Simulation summary

DFT-r2SCAN gives the (2 0 1) surface of orthorhombic IrMnSi (Pnma) a surface energy σ of 1.99 J/m². Measurements on Al2Se3 (Cc) find a band gap of 3.1 eV. DFT-HSE06 predicts that monoclinic Al<sub>2</sub>Se<sub>3</sub> (Cc) has a theoretical energy band gap of 2.91 eV. DFT-r2SCAN predicts that hexagonal Ti<sub>3</sub>GeN<sub>2</sub> (P6<sub>3</sub>/mmc) has a root mean square Fermi velocity of 3.68 10⁵ m/s, an ω<sub>p</sub>,a of 3.67 eV, a plasma frequency along the b axis of 3.67 eV and an ω<sub>p</sub>,c of 3.44 eV. DFT-HSE06 predicts that monoclinic CuTi<sub>2</sub>O<sub>10</sub>P<sub>2</sub> (P2<sub>1</sub>/c) has an integrated molar absorption coefficient of the strongest IR line at the HSE06 level of 3723 km/mol per formula unit, a volume-normalized sum of all IR mode intensities calculated with HSE06 of 110.11 km/mol per Å³, a HSE06 intensity of the strongest IR band as a share of the total IR intensity of 19 % and a highest zone-centre vibrational wavenumber from HSE06, excluding the LO shift of 1180 cm-1. Boltzmann equation in r2SCAN+U gives orthorhombic FeCo<sub>2</sub>O<sub>4</sub> (Imma) a relative contribution of phonon coherences to the lattice thermal conductivity at 300 K (BTE, r2SCAN+U) of 0.96 % and a mean fractional linewidth ⟨Γ/ω⟩ at T = 300 K from the r2SCAN+U phonon Boltzmann equation of 0.91 %. DFT-HSE06 predicts that monoclinic Ba<sub>3</sub>Ge<sub>2</sub>P<sub>4</sub> (P2<sub>1</sub>/c) has a minimum vertical separation between the two lowest conduction bands near the CBM (HSE06, up to 5 eV) of 0.00 eV. Meep, on r2SCAN gives SmPtSn (P-62m) an extinction ratio of the wire grid at 193 nm of 17.1 dB and a WGP transmission T (λ = 193 nm) of 29 %. r2SCAN+rVV10 predicts that monoclinic Bi<sub>2</sub>Pb<sub>2</sub>O<sub>2</sub>S<sub>3</sub> (C2/m) has a bulk modulus B<sub>0</sub> of 48 GPa. r2SCAN+U predicts that orthorhombic VGaO<sub>4</sub> (Cmcm) has a theoretical density of 4.46 g cm⁻³ and a decomposition energy ΔE<sub>d</sub> (compound minus competing phases) of -14 meV/atom. DFT-r2SCAN gives PtSi3P2 (P1) an aa component of the lattice thermal conductivity tensor at 300 K (BTE with r2SCAN force constants) of 27.30 W m⁻¹ K⁻¹, a b-axis lattice thermal conductivity at 300 K from the Boltzmann transport equation with r2SCAN of 29.86 W m⁻¹ K⁻¹, a c-axis lattice thermal conductivity at 300 K from the Boltzmann transport equation with r2SCAN of 27.58 W m⁻¹ K⁻¹, a phonon mean free path at 50% cumulative lattice thermal conductivity at 300 K (BTE, r2SCAN) of 399.0 nm, a lattice contribution to the thermal conductivity at 300 K (directional average, single isotope per element, r2SCAN + BTE) of 28.56 W m⁻¹ K⁻¹ and a relative weight of four-phonon processes in the scattering of heat-conducting phonons at 300 K (r2SCAN Boltzmann transport) of 2.2 %. DFT-r2SCAN predicts that Bi12ScO20 (I23) has a magnetization M of 0.00 Bohr magnetons per atom. DFT-r2SCAN gives Ta3W5 (R-3m) a theoretical energy band gap of 0.00 eV. DFT-r2SCAN predicts that the (1 1 4) surface of tetragonal AlPt<sub>3</sub>Ni<sub>12</sub> (P4/mmm) has a work function Φ of 4.93 eV. DFT-r2SCAN predicts that D022 Ga<sub>3</sub>Ta has an energy width of the hyperbolic regime of 0.00 eV, a CIELAB chroma C*<sub>ab</sub> of 6, a CIE L* of 77, an a* (+ red, − green) of 2, a CIE 1976 colour parameter b* of -5 and a minimum plasma frequency over polarization directions of 2.45 eV. r2SCAN with the coupling to phonons gives CaNiIn4 (Cmcm) a Sommerfeld constant from r2SCAN with any spin-orbit coupling correction included of 6.11 mJ/(mol K²). r2SCAN+rVV10 predicts that Li2BeI4 (I-42m) has a magnetization M of 0.00 Bohr magnetons per atom.